{"formula": "Ca2SnGe", "sg": "#38", "xc": "PET-OMat-S (machine-learned potential)", "volume [Å³/atom]": 28.1}
{"formula": "W4NbMoC6", "sg": "#8", "xc": "PBEsol", "volume [Å³/atom]": 10.4}
{"formula": "3R-NbS2", "xc": "rev-vdW-DF2", "volume [Å³/atom]": 19.5}
{"formula": "RhAuPb4", "sg": "#97", "xc": "PET-OMat-S (machine-learned potential)", "volume [Å³/atom]": 24.7}
{"formula": "chalcopyrite-type ZnSnSb2", "xc": "r2SCAN", "volume [Å³/atom]": 31.6}
{"formula": "HfTa2O6", "sg": "#139", "xc": "PBEsol", "volume [Å³/atom]": 10.3}
{"formula": "CsSrI3", "sg": "#1", "xc": "PBE", "volume [Å³/atom]": 54.9}
{"formula": "Ge2SeS", "sg": "#6", "xc": "rVV10", "volume [Å³/atom]": 23.4}
{"formula": "rock-salt MgSe", "sg": "Fm-3m", "xc": "WC", "volume [Å³/atom]": 20.8}
{"formula": "TiSSe", "sg": "#186", "xc": "PBE+D3(BJ)", "volume [Å³/atom]": 19.9}
{"formula": "MgTa2O6", "sg": "#136", "xc": "PET-MAD-S 1.6 (machine-learned potential)", "volume [Å³/atom]": 11.4, "experiment": "volume 11.38 Å³/atom (diffraction)"}
{"formula": "NaAsF6", "sg": "#225", "xc": "PBEsol", "volume [Å³/atom]": 16.7}
{"formula": "MgZn3Te4", "sg": "#121", "xc": "SevenNet-l3i5 (machine-learned potential)", "volume [Å³/atom]": 30.8}
{"formula": "Cs2Pd2PtS4", "sg": "#69", "xc": "PET-MAD-S 1.6 (machine-learned potential)", "volume [Å³/atom]": 27.2}
{"formula": "AgBiMo2O8", "sg": "#82", "xc": "PBEsol", "volume [Å³/atom]": 13.1}
{"formula": "Si2CGe", "sg": "#115", "xc": "PBEsol", "volume [Å³/atom]": 15.0}